Sc2BiSb in P3m1, 2 + 2 superlattice; LAK (remark: doubtful: it includes the strain energy of another functional's geometry); ΔHf -0.76 eV/atom
Ba2BiH2Mg2Sb in #99, 1 + 1 superlattice; DFT (r2SCAN); hole effective mass mh* harmonically averaged over directions 0.365 m₀
Ba2BrCINP in #8, 1 + 1 superlattice; PET-OMat-S (machine-learned potential); volume per atom 34.3 A^3/atom
AgCu6In in #187; PET-MAD-S 1.6 (machine-learned potential); volume per atom 13.4 A^3/atom
AlAuHfNi in #164; DFT-LDA; DOS within ~0.4 eV of EF 0.457 states/eV per atom
BiCuSr2 in #225; PET-MAD-S 1.6+D3(BJ) (machine-learned potential); B0 32 GPa
Al4Mn2NiPd in #47, 1 + 1 superlattice; BEEF-vdW; volume per atom 13.3 A^3/atom
NbSSe in #12; r2SCAN+D3(BJ); average distance from Nb to its 6 nearest neighbors 2.536 Å
BaH2In2Sn2Sr in #7, 2 + 2 superlattice; hybrid DFT (HSE06); calculated energy gap 0.84 eV
Fe6MoW in #38, 1 + 1 superlattice; PBEsol+DMFT; largest persistent d-electron local moment in the paramagnet 2.101 μ_B; largest instantaneous d-shell magnetic moment 2.514 μ_B
MoPt2 in #71; EAM (force field); volume per atom 15.4 A^3/atom; vs experimental value: volume 14.77 Å³/atom (diffraction)
AlCu2Sc4Zn in #166; MACE-MPA-0 (machine-learned potential); ΔHf -0.33 eV/atom